According to G0W0 with spin-orbit coupling, Pd2 S4 Th1 (I41/a, tetragonal) has a calculated band gap of 1.51 eV.
At the GW (G0W0 from r²SCAN) level, In1 K1 Se2 (I4/mcm, tetragonal) (start: r²SCAN) shows a calculated band gap of 3.18 eV. When In1 K1 Se2 (C2/c) is measured, the optical gap is 2.71 eV (at an unstated temperature, from a Tauc plot of absorption, on a film).
At the HSE06 level, Ba2 O6 Sb1 Tl1 (C2/m, monoclinic) shows a calculated band gap of 1.49 eV.
At the HSE06 level, kyanite (Al2SiO5) shows a calculated band gap of 7.72 eV. Experiment gives it a band gap of 9.4 eV (kyanite, 300 K, normal-incidence specular reflectance).